r2SCAN run on hexagonal Pd3Tl in P63/mmc finished: volume = 16.6 Å^3/atom; vs expt.: Pd3Tl (I4/mmm): volume = 16.11 Å³/atom (diffraction)
r2SCAN run on orthorhombic Ba6La3Cu6Ta3O25 in Pmmm finished: volume = 13.3 Å^3/atom
r2SCAN+rVV10 run on rhombohedral Sr2CuSi in R3m finished: volume = 31.3 Å^3/atom
r2SCAN run on cubic Fe2MnSi in Fm-3m finished: volume = 10.8 Å^3/atom; vs expt.: volume = 10.92 Å³/atom (diffraction)